First-principles data

thallium(III) oxide fluoride (Pmmn, #59)
functional: r2SCAN+rVV10
formation energy: -1.37 eV/atom

Cs2CuHS2 (C2/m)
functional: r2SCAN+rVV10
formation energy: -0.90 eV/atom

niobium(II) sulfide (P4/nmm, #129)
functional: r²SCAN
formation energy: -0.91 eV/atom

N12P6SeSr4 (I-43m, #217)
functional: r²SCAN
formation energy: -1.12 eV/atom

N4TiZn2Zr (Pm, #6)
functional: r²SCAN
formation energy: -1.05 eV/atom

GeO8P2Th (Pc, #7), treated as non-magnetic
functional: r²SCAN
formation energy: -2.66 eV/atom

Ga2La (P4/nmm, #129)
functional: GGA-PBE
formation energy: -0.56 eV/atom
measured: Ga2La (P6/mmm): formation enthalpy = -208 kJ/mol, or -0.717 eV per atom (give or take 0.025, by direct synthesis calorimetry)

Rh3CuSn2 (C2/m)
functional: r²SCAN
formation energy: -0.38 eV/atom

HfSeZr (P4/nmm, #129)
functional: r2SCAN+rVV10
formation energy: -0.90 eV/atom

CaCl6Cs2Mg (P-3m1, #164)
functional: r2SCAN+rVV10
formation energy: -2.49 eV/atom

I4PbSn (C2/m, #12)
functional: r2SCAN+rVV10
formation energy: -0.63 eV/atom

Ir2Si2Zr (I4/mmm, #139)
functional: GGA-PBEsol
formation energy: -0.97 eV/atom